Computed values

TASK gives GaS (R-3m) (ε = +2.4% along [11-20], all other strain components zero) a direction-averaged hole mass mh (harmonic mean) of 0.662 m_0.
HSE06 hybrid DFT gives FeCo3 (P63/mmc) a volume of 12 Å³/atom.
mBEEF predicts that SrCaMgPAs (Cmc21) (+2.4% biaxial strain in the (100) plane) has a direction-averaged hole mass mh (harmonic mean) of 0.525 m_0 and a mean biaxial stress (tension positive) of 2.064 GPa.
DFT (PBEsol) gives SrZnO2 (Cmcm) a ΔEf of -2.2 eV/atom.
r2SCAN meta-GGA predicts that HfPtMn (I4mm) has a N(E) within ~0.4 eV of EF of 0.542 states/eV per atom, a Hill shear modulus of 60.86 GPa, an E_VRH of 160.2 GPa, a highest Γ-point phonon frequency of the simulation cell of 219.6 cm⁻¹, a largest atomic spin magnetic moment of 3.860 μB and a polycrystalline Poisson's ratio ν (Hill average) of 0.316.
MACE-MPA-0 (machine-learned potential) gives Ni2CoAl3 (P4/mmm) a bulk modulus K of 176 GPa.
HISS predicts that Ti4Ru2NiAl9 (P4mm) has a volume of 15 Å³/atom.
PET-OMat-S (machine-learned potential) predicts that Ti3Nb2C4 (C2/m) (-3.6% biaxial strain parallel to (010), zero out-of-plane strain) has a strain energy Es of 56.31 meV per atom and a mean biaxial stress (tension positive) of -23.44 GPa.
PBE0 predicts that PbZnSSe (P6_3mc) (keeping the HgZnSSe lattice) has a calculated band-gap energy of 1.8 eV.
HSE06 hybrid DFT predicts that Fr2HfH6 (P-3m1) has a calculated minimum direct energy gap of 3.330 eV.
DFT-LDA gives RuCo2AlC (P4/mmm) (remark: doubtful) a ΔEf of -0.3 eV/atom.
r2SCAN meta-GGA predicts that CsNa2As (R-3m) has a θD from elastic constants of 177.9 K.
r2SCAN+rVV10 predicts that C6H8Cl2N2Pd (P2/c) ((010)-plane biaxial strain: +1%) has a unit cell dimension a of 7.001 Å, a unit-cell edge length b of 10.35 Å, a cell length c of 6.633 Å, a crystal density of 2.197 g cm⁻³, an average nearest-neighbor distance of 1.278 Å and a smallest first-neighbour distance of nitrogen of 1.024 Å. When C6H8Cl2N2Pd (P2/c) is measured, a = 7.073, b = 10.408, c = 6.702 Å (single crystal, 296 K, single-crystal X-ray diffraction, on the paper's own axes).
PET-MAD-S 1.6 (machine-learned potential) gives HfZrB2 (P4/mmm) a bulk modulus K of 158 GPa.
DFT-LDA gives Sr2HfNiO6 (P4/mmm) ((110)-plane biaxial strain: -2.25%) a net spin moment of 0.0 μB/atom.
HSE06 hybrid DFT gives KTlO (C2/m) (+0.8% uniaxial deformation along [100]) a unit cell dimension a of 13.16 Å, a unit-cell edge length b of 3.637 Å, a cell length c of 6.321 Å, a crystal density of 5.965 g cm⁻³, an average nearest-neighbor distance of 2.451 Å and a smallest first-neighbour distance of oxygen of 2.330 Å. When KTlO (C2/m) is measured, a = 12.91, b = 3.625, c = 6.283 Å (on the paper's own axes).
r2SCAN meta-GGA predicts that tetragonal scheelite BiVO4 has a conduction-band effective mass of 1.13 m_0.
DFT-LDA gives ZrTeFI (R3m) a conduction-band effective mass of 0.92 m_0.
PET-OMat-S (machine-learned potential) predicts that PdPt2NiGe2 (P3m1) (at 3 GPa) has a volume of 15 Å³/atom.
r2SCAN meta-GGA gives In8Al2P8BiSb (Pm) ((010)-plane biaxial strain: -1%) a maximum distance from Bi to its first-shell neighbors of 2.857 Å.
LC-ωPBE gives Ga2O3 (P63/mmc) a c33 of 378.6 GPa, a c44 of 107.7 GPa, a polycrystalline Poisson's ratio ν (Hill average) of 0.332, an aggregate compressional wave velocity VP of 7.598 km s⁻¹, an aggregate shear-wave velocity VS of 3.812 km s⁻¹ and a θD from elastic constants of 590.4 K. Measurements on Ga2O3 (C2/m) find a Poisson's ratio of 0.31 (single crystal, resonant ultrasound spectroscopy) and a Debye temperature of 738 K.
DFT-LDA predicts that Sn2Se3 (R-3m) has a ΔEf of -0.4 eV/atom.
HSE06@PBE predicts that SnSi5C6 (R3) has a calculated minimum direct energy gap of 3.581 eV.
DFT (PBEsol) predicts that BaSr2Zn4 (Immm) has a N(E) within ~0.2 eV of EF of 0.826 states/eV per atom.
PBEsol+D3 gives K2GeCl6 (I4/m) (remark: doubtful) a Hill shear modulus of 11.27 GPa, an E_VRH of 28.87 GPa, a c11 of 39.83 GPa, a c12 of 9.81 GPa and a c13 of 16.70 GPa.
rev-vdW-DF2 predicts that HfTeSe4 (C2/m) has a calculated minimum direct energy gap of 0.557 eV.
PET-MAD-S 1.6 (machine-learned potential) predicts that Y4AsC2Se (P2/m) (remark: without LO-TO splitting) has a highest phonon wavenumber at q = 0 (without LO–TO splitting) of 446 cm⁻¹.
LAK gives RuNiAu5Al (Pmm2) (remark: doubtful: it includes the strain energy of another functional's geometry) a ΔEf of 0.2 eV/atom.
DFT (PBEsol) gives FeRhPt (I4mm) (shear strain of +3.6% between the [001] and [100] directions) (remark: not the ground state) a net spin moment of 1.0 μB/atom.
mBJ gives Mg2ZnO3 (I4/mmm) ((100)-plane biaxial strain: -1%) a conduction-band effective mass of 0.39 m_0.
DFT (PBEsol) predicts that Co2IrNi (P4/mmm) has a volume of 11 Å³/atom.
mBEEF predicts that Ti2ZrMoTe8 (P2/m) (remark: doubtful: it includes the strain energy of another functional's geometry) has a ΔEf of -0.6 eV/atom.